DFT results

LuMn5 (P6/mmm), on the lattice of LuNi5; DFT (r2SCAN); calculated energy band gap 0.00 eV
orthorhombic Al₄PSb₃ (Pmm2, orthorhombic); DFT (r2SCAN); directional harmonic mean hole mass ⟨1/mh*⟩⁻¹ 0.334 m_e
rhombohedral lead(II) zirconate (R3m, rhombohedral); SevenNet-l3i5 (machine-learned potential); energy relative to the Pm3̄m phase -55.94 meV atom⁻¹
MoSe₂ (molybdenum(IV) selenide), two-dimensional structure, uniaxially strained in-plane by +1%, normal to a shortest lattice vector; PET-OMAD-S (machine-learned potential); strain energy per atom 1.034 meV atom⁻¹; σ2D (uniaxial, tensile positive) 1.032 N/m
rhombohedral Mg₂HfSiO₆ (R3, rhombohedral); hybrid DFT (HSE06); calculated minimum direct band gap 6.554 eV
tetragonal HfNb₂N₃ (hafnium niobium nitride) (I4/mmm, tetragonal), (110) in-plane biaxial strain of +1.5%, no out-of-plane cell relaxation; DFT (r2SCAN); average nearest-neighbor distance ⟨dNN⟩ 2.204 Å; min. N–1NN distance 2.188 Å; longest N–X distance (X = first-shell neighbor) 2.481 Å
AuCu6 (R-3m); DFT (LDA) (remark: doubtful: it includes the strain energy of another functional's geometry); formation enthalpy 0.08 eV/atom
CdCl2-type nickelous chloride (R3̄m, rhombohedral), pressurized to 4.5 GPa; LDA+U; maximum site-projected spin moment 1.530 Bohr magnetons [experimental value: NiCl2 (CdCl2 type, R-3m) at ambient pressure: ordered moment 2.11 μB (for Ni)]
tetragonal Zn₄PtSeTe₄ (P4mm, tetragonal); PW91; formation enthalpy -0.07 eV/atom
Co3PtSi4 (R3), at 4 GPa; DFT (PBE); near-Fermi-level density of states (DOS, window half-width ≈ 0.2 eV) 0.443 states/eV per atom
monoclinic YLuSi₂O₇ (C2, monoclinic); DFT (PBE); formation enthalpy -3.23 eV/atom
trigonal Ti₃Ta₃Al₂C₄ (titanium tantalum aluminum carbide) (P3̄m1, trigonal); optB88-vdW; near-Fermi-level density of states (DOS, window half-width ≈ 0.4 eV) 0.295 states/eV per atom
monoclinic CdHg₂ZnS₄ (cadmium mercury zinc sulfide) (Cm, monoclinic), +4.5% shear, axes [010] and [100]; PET-MAD-S 1.6 (machine-learned potential); strain energy per atom 2.032 meV atom⁻¹; shear stress 0.592 GPa
monoclinic HfSi₅C₆ (Pm, monoclinic); DFT (PBE); V/N 11.4 Å³/atom
cubic Mg-Er compound MgEr (Pm3̄m, cubic); DFT (PBEsol) (remark: without LO-TO splitting); highest phonon wavenumber at q = 0 (without LO–TO splitting) 207 cm^-1
columbite titanium(IV) oxide, uniaxially strained by +0.8% along [001]; Buckingham (force field); minimum optical phonon frequency ω_min at the Γ point (imaginary modes negative) 226.3 cm^-1
ZrS₂ (zirconium disulphide), two-dimensional structure; WC; valence band maximum below the vacuum level 6.31 eV
C36 NbCo₂ (P6₃/mmc, hexagonal), ε = +2.4% along [11̄00], all other strain components zero; DFT (PBEsol); near-Fermi-level density of states (DOS, window half-width ≈ 0.4 eV) 1.538 states/eV per atom; strain energy per atom 8.796 meV atom⁻¹; uniaxial stress σ (positive in tension) 9.655 GPa
orthorhombic FeNiB₂ (iron nickel boride) (Pmn2₁, orthorhombic), (001) biaxial strain, ε = -1.2%; PET-MAD-S 1.6 (machine-learned potential); V/N 7.6 Å³/atom
cubic CuZnH₃ (copper zinc hydride) (Pm3̄m, cubic); DFT (r2SCAN) (remark: doubtful: the cell is unstable against strain in DFT); second-order elastic constant C11 52.05 GPa; second-order elastic constant C12 89.30 GPa; second-order elastic constant C44 -37.63 GPa
orthorhombic BaSrZrTiO₆ (Pmmm, orthorhombic); DFT (LDA); V/N 13.0 Å³/atom
AlN (F-43m), +1% biaxial strain in the (111) plane; GW (G₀W₀@PBE); calculated minimum direct band gap 5.511 eV [experimental value: AlN (F-43m): smallest direct gap 5.93 eV (film, spectroscopic ellipsometry)]
FeCo2Pd (P-6m2); EAM (force field); second-order elastic constant C44 47.54 GPa; polycrystalline Poisson's ratio ν (Hill average) 0.358; polycrystalline P-wave velocity 4.897 km/s; transverse acoustic velocity vT in polycrystalline form 2.301 km/s; Debye temperature derived from elastic moduli 334.0 K
orthorhombic Na₂La₂Sb₂O (Imm2, orthorhombic); MACE-MPA-0 (machine-learned potential) (remark: without LO-TO splitting); highest phonon wavenumber at q = 0 (without LO–TO splitting) 312 cm^-1
tetragonal Pd-Mn compound PdMn (P4/mmm, tetragonal); PET-OMat-S (machine-learned potential) (remark: doubtful: it relaxed to a cell whose proportions differ from the given one's by over 8%); V/N 15.2 Å³/atom [experimental value: volume 14.84 Å³/atom (diffraction)]
orthorhombic ZrCoH₃ (zirconium cobalt trihydride) (Cmcm, orthorhombic), (001) biaxial strain, ε = +1.5%; DFT (PBE); a 3.590 Å; lattice constant b 10.53 Å; c-axis lattice parameter 4.253 Å; density 6.329 g/cc; average nearest-neighbor distance ⟨dNN⟩ 1.758 Å; min. Zr–1NN distance 2.152 Å [experimental value: ZrCoH3 (Cmcm): a = 3.527, b = 10.463, c = 4.343 Å (powder, 298 K, diffraction, on the paper's own axes); unstrained ZrCoH3 (Cmcm): density 6.5 g/cm³]
RuAg (P-6m2); revPBE; net magnetic moment μ 0.57 μB/atom
tetragonal HfZrO₄ (hafnium zirconate) (P4̄m2, tetragonal), (001) biaxial strain, ε = +2.4%; DFT (PBEsol); V/N 11.4 Å³/atom
rhombohedral LiAsO₂ (lithium metaarsenite) (R3̄m, rhombohedral); SevenNet-l3i5+D3(BJ) (machine-learned potential); bulk modulus B0 137 GPa
monoclinic SnGe₆Si (Pm, monoclinic); MACE-MPA-0 (machine-learned potential); formation enthalpy 0.04 eV/atom
hexagonal Ta₃Te₄ (tantalum telluride) (P6₃/m, hexagonal); MACE-MPA-0 (machine-learned potential); bulk modulus B0 58 GPa
CsGeI2Br (Pmmm), +2% uniaxial strain along [100], other dimensions held; GLLB-SC; directional harmonic mean hole mass ⟨1/mh*⟩⁻¹ 0.425 m_e